First-principles data

Crystal; Space group; Functional; Remark; Result; measured
cubic cadmium selenide; F-43m; revPBE; -; "G_iso 14.9 GPa; polycrystalline elastic modulus E 39.9 GPa; Poisson's ratio of a randomly oriented polycrystal 0.335; second-order elastic constant C11 52.2 GPa; second-order elastic constant C12 34.5 GPa; second-order elastic constant C13 34.5 GPa"; "CdSe (F-43m): Young's modulus = 53 GPa (film, on GaSb (211)B substrate, nanoindentation); CdSe (P63mc): shear modulus = 15.29 GPa (polycrystal, 295 K, from pulse-echo speeds of sound), Poisson's ratio = 0.38 (polycrystal, 295 K, from pulse-echo speeds of sound)"
TbB4; P4/mbm; SCAN; -; "G_iso 152 GPa; polycrystalline elastic modulus E 360 GPa; Poisson's ratio of a randomly oriented polycrystal 0.183; second-order elastic constant C11 470 GPa; second-order elastic constant C12 80.4 GPa; second-order elastic constant C13 36.3 GPa"; -
cubic magnesium stannide; -; PBE+D3; -; "G_iso 30.6 GPa; polycrystalline elastic modulus E 74.9 GPa; Poisson's ratio of a randomly oriented polycrystal 0.224; second-order elastic constant C11 79.0 GPa; second-order elastic constant C12 28.3 GPa; second-order elastic constant C13 28.3 GPa"; shear modulus = 34.2 GPa (Voigt average from measured stiffnesses), C11 = 82.4 GPa (300 K), C12 = 20.8 GPa (sound velocities)
AlB2-type vanadium diboride; -; optB86b-vdW; -; "G_iso 244 GPa; polycrystalline elastic modulus E 570 GPa; Poisson's ratio of a randomly oriented polycrystal 0.170; second-order elastic constant C11 685 GPa; second-order elastic constant C12 122 GPa; second-order elastic constant C13 129 GPa"; Young's modulus = 510 GPa
cyanospinel potassium tetracyanozincate; -; optB86b-vdW; -; "G_iso 3.65 GPa; polycrystalline elastic modulus E 10.3 GPa; Poisson's ratio of a randomly oriented polycrystal 0.412; second-order elastic constant C11 26.2 GPa; second-order elastic constant C12 16.0 GPa; second-order elastic constant C13 16.0 GPa"; -
cubic Cs2KMnF6; Fm-3m; r²SCAN0; -; "G_iso 19.4 GPa; polycrystalline elastic modulus E 50.1 GPa; Poisson's ratio of a randomly oriented polycrystal 0.292"; -
goslarite (ZnSO4·7H2O); -; r²SCANh; -; "G_iso 11.4 GPa; polycrystalline elastic modulus E 30.1 GPa; Poisson's ratio of a randomly oriented polycrystal 0.317; second-order elastic constant C11 39.5 GPa; second-order elastic constant C12 22.4 GPa; second-order elastic constant C13 21.7 GPa"; -
KCN; Pmmn; vdW-DF3-opt2; -; "G_iso 6.27 GPa; polycrystalline elastic modulus E 16.9 GPa; Poisson's ratio of a randomly oriented polycrystal 0.349"; -
wulfenite (lead molybdate); -; HSEsol; -; "G_iso 27.2 GPa; polycrystalline elastic modulus E 73.1 GPa; Poisson's ratio of a randomly oriented polycrystal 0.344; second-order elastic constant C11 117 GPa; second-order elastic constant C12 74.2 GPa; second-order elastic constant C13 56.1 GPa"; shear modulus = 24.5 GPa (wulfenite, single crystal, 298 K, isotropic average), Young's modulus = 66 GPa, Poisson's ratio = 0.35, C11 = 108 GPa (single crystal, 293 K), C12 = 61.9 GPa (single crystal), C13 = 50.7 GPa (experiment of Gabrielyan 1975)
CdSb; Pbca; DFT (PBEsol); -; "G_iso 19.6 GPa; polycrystalline elastic modulus E 51.7 GPa; Poisson's ratio of a randomly oriented polycrystal 0.319; second-order elastic constant C11 70.8 GPa; second-order elastic constant C12 36.9 GPa; second-order elastic constant C13 30.9 GPa"; -
orthorhombic Cd2SiO4 (cadmium orthosilicate); Fddd; revTPSS; -; "G_iso 41.3 GPa; polycrystalline elastic modulus E 111 GPa; Poisson's ratio of a randomly oriented polycrystal 0.347; second-order elastic constant C11 183 GPa; second-order elastic constant C12 66.2 GPa; second-order elastic constant C13 128 GPa"; -
chalcopyrite ZnGeP2; I-42d; rVV10; -; "G_iso 47.6 GPa; polycrystalline elastic modulus E 117 GPa; Poisson's ratio of a randomly oriented polycrystal 0.231; second-order elastic constant C11 117 GPa; second-order elastic constant C12 49.9 GPa; second-order elastic constant C13 51.2 GPa"; -
sphene (calcium titanium silicate); C2/c; DFT-LDA; -; "G_iso 69.8 GPa; polycrystalline elastic modulus E 179 GPa; Poisson's ratio of a randomly oriented polycrystal 0.284; second-order elastic constant C11 214 GPa; second-order elastic constant C12 83.9 GPa; second-order elastic constant C13 66.0 GPa"; -
hexagonal Ti2GaN; P63/mmc; revPBE; -; "G_iso 106 GPa; polycrystalline elastic modulus E 258 GPa; Poisson's ratio of a randomly oriented polycrystal 0.215; second-order elastic constant C11 288 GPa; second-order elastic constant C12 72.4 GPa; second-order elastic constant C13 91.9 GPa"; -
monoclinic KPb2Cl5 (potassium lead chloride); P21/c; HSE06+D3; it relaxed far from the starting structure; "G_iso 13.3 GPa; polycrystalline elastic modulus E 34.5 GPa; Poisson's ratio of a randomly oriented polycrystal 0.294; second-order elastic constant C11 48.2 GPa; second-order elastic constant C12 21.8 GPa; second-order elastic constant C13 22.5 GPa"; shear modulus = 11.1 GPa (monoclinic, G55 component), Young's modulus = 27 GPa (single crystal, E3, along axis 3, approximate)
hexagonal WC; P-6m2; optB86b-vdW; -; "G_iso 286 GPa; polycrystalline elastic modulus E 692 GPa; Poisson's ratio of a randomly oriented polycrystal 0.209; second-order elastic constant C11 714 GPa; second-order elastic constant C12 239 GPa; second-order elastic constant C13 179 GPa"; shear modulus = 270 GPa (ceramic, typical value), Young's modulus = 710 GPa, Poisson's ratio = 0.21 (ceramic), C11 = 720 GPa (single crystal), C12 = 254 GPa (single crystal, ultrasonic pulse-echo), C13 = 267 GPa (single crystal)
cubic BaSnO3; Pm-3m; revPBE; -; "G_iso 84.2 GPa; polycrystalline elastic modulus E 206 GPa; Poisson's ratio of a randomly oriented polycrystal 0.224; second-order elastic constant C11 232 GPa; second-order elastic constant C12 70.6 GPa; second-order elastic constant C13 70.6 GPa"; shear modulus = 99.9 GPa (cubic, ceramic, 298 K, about 95% dense), Young's modulus = 244 GPa (powder, ultrasonic pulse-echo), Poisson's ratio = 0.22 (ceramic, 298 K, 95% dense, derived from measured E and G)
orthorhombic CuSe3Br; Pmna; r²SCAN+D3; -; "G_iso 13.2 GPa; polycrystalline elastic modulus E 33.4 GPa; Poisson's ratio of a randomly oriented polycrystal 0.270; second-order elastic constant C11 79.6 GPa; second-order elastic constant C12 12.9 GPa; second-order elastic constant C13 24.1 GPa"; -
beta-gallium oxide; -; RPBE; -; "G_iso 64.7 GPa; polycrystalline elastic modulus E 169 GPa; Poisson's ratio of a randomly oriented polycrystal 0.305; second-order elastic constant C11 194 GPa; second-order elastic constant C12 105 GPa; second-order elastic constant C13 104 GPa"; shear modulus = 88 GPa (β, Voigt average from measured single-crystal stiffnesses), Young's modulus = 261 GPa (β, single crystal, nanomechanical resonators), Poisson's ratio = 0.295 (β, 298 K, Voigt average of measured single-crystal stiffnesses)
YNi2B2C; I4/mmm; PBE0; -; "G_iso 77.4 GPa; polycrystalline elastic modulus E 205 GPa; Poisson's ratio of a randomly oriented polycrystal 0.325; second-order elastic constant C11 295 GPa; second-order elastic constant C12 150 GPa; second-order elastic constant C13 154 GPa"; C11 = 279.4 GPa (77 K, ultrasonic phase method), C12 = 145 GPa (single crystal, 300 K, ultrasonic time of flight), C13 = 125 GPa (300 K, ultrasound)
Ca2CuO3; Immm; optB86b-vdW; -; "G_iso 67.5 GPa; polycrystalline elastic modulus E 171 GPa; Poisson's ratio of a randomly oriented polycrystal 0.264; second-order elastic constant C11 185 GPa; second-order elastic constant C12 35.7 GPa; second-order elastic constant C13 48.4 GPa"; -
zinc-blende ZnS; F-43m; AM05; -; "G_iso 35.6 GPa; polycrystalline elastic modulus E 92.2 GPa; Poisson's ratio of a randomly oriented polycrystal 0.296; second-order elastic constant C11 105 GPa; second-order elastic constant C12 60.8 GPa; second-order elastic constant C13 60.8 GPa"; shear modulus = 32.3 GPa (sphalerite, isotropic polycrystalline average), Young's modulus = 87.6 GPa, Poisson's ratio = 0.31 (sphalerite, isotropic polycrystal average), C11 = 104 GPa (cubic, single crystal), C12 = 62.7 GPa (zinc blende)
calcite calcium carbonate; -; revPBE; -; "G_iso 30.3 GPa; polycrystalline elastic modulus E 78.9 GPa; Poisson's ratio of a randomly oriented polycrystal 0.301; second-order elastic constant C11 132 GPa; second-order elastic constant C12 49.6 GPa; second-order elastic constant C13 44.0 GPa"; shear modulus = 30.6 GPa (calcite, isotropic polycrystal average), Young's modulus = 84.3 GPa (calcite), Poisson's ratio = 0.317 (calcite, 298 K, Hill average of single-crystal stiffnesses, ultrasonic pulse), C11 = 137 GPa (calcite, single crystal), C12 = 57.1 GPa (calcite, single crystal, 298 K), C13 = 53.4 GPa (calcite, single crystal, 298 K)
zinc-blende gallium arsenide; F-43m; vdW-DF2; -; "G_iso 32.9 GPa; polycrystalline elastic modulus E 79.4 GPa; Poisson's ratio of a randomly oriented polycrystal 0.206; second-order elastic constant C11 76.8 GPa; second-order elastic constant C12 29.1 GPa; second-order elastic constant C13 29.1 GPa"; shear modulus = 47 GPa (polycrystal, 298 K), Young's modulus = 117 GPa, Poisson's ratio = 0.23, C11 = 118 GPa (zincblende), C12 = 53.8 GPa (cubic, single crystal)
Nb2CAs MAX phase; P63/mmc; SCAN; -; "G_iso 129 GPa; polycrystalline elastic modulus E 324 GPa; Poisson's ratio of a randomly oriented polycrystal 0.251; second-order elastic constant C11 348 GPa; second-order elastic constant C12 117 GPa; second-order elastic constant C13 164 GPa"; -
rock-salt europium sulfide; -; DFT (PBE); -; "G_iso 39.2 GPa; polycrystalline elastic modulus E 94.0 GPa; Poisson's ratio of a randomly oriented polycrystal 0.197; second-order elastic constant C11 134 GPa; second-order elastic constant C12 10.6 GPa; second-order elastic constant C13 10.6 GPa"; C11 = 130 GPa (ultrasonic velocity), C12 = 11 GPa (cubic, 77 K)
B27 iron monoboride; -; r2SCAN meta-GGA; -; "G_iso 165 GPa; polycrystalline elastic modulus E 401 GPa; Poisson's ratio of a randomly oriented polycrystal 0.218; second-order elastic constant C11 360 GPa; second-order elastic constant C12 175 GPa; second-order elastic constant C13 124 GPa"; Young's modulus = 600 GPa (orthorhombic), Poisson's ratio = 0.15
cadmium chromium selenide spinel; -; PBE+D3; D3 may have made this false; "G_iso 24.0 GPa; polycrystalline elastic modulus E 65.2 GPa; Poisson's ratio of a randomly oriented polycrystal 0.355; second-order elastic constant C11 94.8 GPa; second-order elastic constant C12 65.0 GPa; second-order elastic constant C13 65.0 GPa"; -
B31 nickel monosilicide; -; HSE06+D3; -; "G_iso 99.4 GPa; polycrystalline elastic modulus E 256 GPa; Poisson's ratio of a randomly oriented polycrystal 0.286; second-order elastic constant C11 325 GPa; second-order elastic constant C12 195 GPa; second-order elastic constant C13 95.2 GPa"; NiSi (Pnma): Young's modulus = 132 GPa (average for polycrystalline thin film)
orthorhombic Re2P; Pnma; r²SCAN+rVV10; -; "G_iso 201 GPa; polycrystalline elastic modulus E 500 GPa; Poisson's ratio of a randomly oriented polycrystal 0.243; second-order elastic constant C11 686 GPa; second-order elastic constant C12 219 GPa; second-order elastic constant C13 208 GPa"; -
fluorite-type AuGa2; -; revPBE+D3; -; "G_iso 16.5 GPa; polycrystalline elastic modulus E 46.5 GPa; Poisson's ratio of a randomly oriented polycrystal 0.410; second-order elastic constant C11 100 GPa; second-order elastic constant C12 79.3 GPa; second-order elastic constant C13 79.3 GPa"; -
GdFeO3; Pnma; r²SCANh; -; "G_iso 90.6 GPa; polycrystalline elastic modulus E 236 GPa; Poisson's ratio of a randomly oriented polycrystal 0.301; second-order elastic constant C11 302 GPa; second-order elastic constant C12 147 GPa; second-order elastic constant C13 149 GPa"; -